Simulation summary

## V4InC2Sb [P-6m2]
PBEsol+DMFT results
largest long-lived d-shell local moment in the paramagnetic state: 0.234 Bohr magnetons
instantaneous d-shell moment (maximum over sites): 1.820 Bohr magnetons

## Hf<sub>2</sub>ZrS<sub>4</sub>Se<sub>2</sub>, neutral Se vacancy (next to 1 Hf and 2 Zr) in a sheet, 27 atoms per supercell
PBEsol results
E<sub>vac</sub> − E<sub>F</sub>: 5.05 eV

## (110)-oriented orthorhombic ZrSnS<sub>4</sub> surface [Imma, #74], 10.3 Å slab
MACE-MPA-0 (machine-learned potential) results
surface energy: 0.36 J m-2

## tetragonal Ba<sub>6</sub>CaMg [I4/mmm, #139]
r2SCAN results
remark: doubtful: it relaxed to a cell whose proportions differ from the given one's by over 8%
elastic stiffness constant C<sub>33</sub>: 10.33 GPa
elastic stiffness constant C<sub>44</sub>: 9.07 GPa
VRH Poisson's ratio: 0.274
polycrystalline longitudinal elastic wave velocity v<sub>l</sub>: 2.219 km/s
polycrystalline shear wave velocity: 1.238 km/s
θ<sub>D</sub> from elastic constants: 106.4 K

## MoCo2Al [P4/mmm]
PBEsol results
average DOS within approximately ±0.2 eV of the Fermi level: 0.513 states/eV per atom
mean Fermi speed: 3.698 10⁵ m/s
Hill-averaged shear modulus G<sub>H</sub>: 138.7 GPa
Hill Young's modulus E<sub>H</sub>: 347.9 GPa
elastic stiffness constant C<sub>11</sub>: 433.3 GPa
elastic stiffness constant C<sub>12</sub>: 116.2 GPa

## palladium
HISS results
average DOS within approximately ±0.4 eV of the Fermi level: 1.338 states/eV per atom

## β-PdCu
r2SCAN+SOC results
volume: 13.2 Å³ per atom
observed: volume = 13.34 Å³/atom (diffraction)

## La2PdAl6 [P-3m1]
r2SCAN results
formation energy per atom: -0.55 eV per atom

## orthorhombic YSc<sub>4</sub>AlN<sub>6</sub> [Pmmm, #47], Sn atom occupying a Sc lattice site (site 2 of 2), 1 of 8 replaced
rSCAN results
calculated widest band gap in the vicinity of the Fermi level: 0.879 eV
calculated energy separation between the highest filled and lowest empty states: 0.000 eV

## orthorhombic BaCu<sub>3</sub>O<sub>4</sub> [Cmmm, #65], Rb atom occupying a Ba lattice site, 1 of 4 replaced
r2SCAN+D3(BJ)-ATM results
energy of substitution: 3.36 eV

## (10-11)-oriented rhombohedral Ca<sub>4</sub>Ga<sub>2</sub>Al surface [R-3m, #166], 8.7 Å slab
LDA results
average DOS within approximately ±0.2 eV of the Fermi level: 1.259 states/eV per atom

## orthorhombic TaW<sub>3</sub>N<sub>4</sub> [Pmm2, #25], neutral Ta vacancy, 32 atoms per supercell
r2SCAN results
mean outward relaxation of the nearest neighbours around the defect: 0.088 Å
maximum host-atom displacement: 0.105 Å

## Si15Cl [Cm], middle pair
B3PW91 results
remark: doubtful: the step to a band edge, which was taken from another method's bands, may not hold here
calculated energy separation between the highest filled and lowest empty states: 0.000 eV

## Zr2TiGeO8 [P2], Al substituting for Ge, 1 in 4
r2SCAN results
energy of substitution: -1.56 eV

## (100)-oriented tetragonal YRh<sub>2</sub>Ga<sub>2</sub> surface [P4/nmm, #129], 6.3 Å slab
BEEF-vdW results
average DOS within approximately ±0.2 eV of the Fermi level: 0.491 states/eV per atom

## Mg2Sc2CoPd7Ga4 [Imma], far pair
r2SCAN results
minimum distance between the two cobalt atoms: 5.384 Å

## tetragonal ZrSe [P4/nmm, #129]
SOGGA results
volume: 19.4 Å³ per atom

## L10 AuCu, Sc atom occupying a Cu lattice site, 1 of 16 replaced
vdW-DF3-opt1 results
average DOS within approximately ±0.4 eV of the Fermi level: 0.314 states/eV per atom

## monoclinic Hf<sub>5</sub>Ti<sub>2</sub>C<sub>7</sub> [C2/m, #12], neutral Hf vacancy (site 1 of 3), 42-site supercell, all Δμ = 0 relative to the elemental phases
HSE06 results
remark: doubtful: it includes the strain energy of another functional's geometry
formation energy E<sub>f</sub>: 10.68 eV

## CrPd<sub>2</sub>O<sub>6</sub>, 2D sheet
TPSS results
highest spin moment of any atom: 2.029 Bohr magnetons

## orthorhombic Nb<sub>6</sub>Mo<sub>5</sub>Ru [Immm, #71]
MACE-MPA-0 (machine-learned potential) results
K<sub>0</sub>: 259 GPa

## rhombohedral Mg<sub>3</sub>TiTa<sub>3</sub>N<sub>8</sub> [R-3m, #166], neutral Mg self-interstitial, 30-site supercell, all Δμ = 0 relative to the elemental phases
PBEsol results
formation energy E<sub>f</sub>: -2.75 eV

## triclinic Mg<sub>2</sub>Ag<sub>4</sub>Ga<sub>2</sub>OF<sub>13</sub> [P1, #1], near configuration
PET-OMat-S (machine-learned potential) results
remark: doubtful: the cells may differ in a second way, such as a distortion that only some of them made, so their differences needn't come from the stated change
pair interaction energy (negative = attractive): 0.384 eV

## LiZrCuAu3 [R3m]
MS0 results
remark: doubtful: the cell and its end members may not have kept one structure
mixing enthalpy with respect to F-43m LiZrCu<sub>4</sub> and F-43m LiZrAu<sub>4</sub>: -69.02 meV/atom

## TlAgMnSnBr6 [R3]
LDA results
remark: doubtful
m<sub>e</sub>*: 1.68 m_e

## monoclinic Cd<sub>6</sub>Se<sub>5</sub>Te [Pm, #6], P atom occupying a Se lattice site (site 3 of 5), 1 of 10 replaced
HSE03 results
calculated energy separation between the highest filled and lowest empty states: 0.000 eV

## tetragonal WPt<sub>14</sub>Pd [P4/mmm, #123], neutral Pd-on-Pt antisite (site 3 of 5), 32-site supercell, all Δμ = 0 relative to the elemental phases
BEEF-vdW results
formation energy E<sub>f</sub>: -0.02 eV

## monoclinic FeNiSe<sub>4</sub> [P2<sub>1</sub>/c, #14]
PBEsol results
average DOS within approximately ±0.4 eV of the Fermi level: 0.657 states/eV per atom
highest spin moment of any atom: 0.030 Bohr magnetons
electron spin polarization in an energy window around E<sub>F</sub>: 0.12 %

## monoclinic ordered HfGe<sub>1.5</sub>Si<sub>0.5</sub>N<sub>4</sub> [Cm, #8], In atom occupying a Ge lattice site (3-fold site), 1 of 6 replaced
PBEsol results
energy of substitution: 1.44 eV

## tetragonal Ba<sub>2</sub>Al<sub>2</sub>P<sub>2</sub>O [I4/mmm, #139]
PBEsol results
calculated E<sub>g</sub>: 0.00 eV

## (11-20)-oriented trigonal Ni<sub>2</sub>Ga<sub>2</sub>Al surface [P-3m1, #164], 8.0 Å slab
LDA results
remark: doubtful: it includes the strain energy of another functional's geometry
surface energy: 1.73 J m-2

## Hf3Ti3Ge2Si [P-62m], (10-10) surface, 18.1 Å film
vdW-DF3-opt2 results
remark: doubtful: it includes the strain energy of another functional's geometry
surface energy: 2.43 J m-2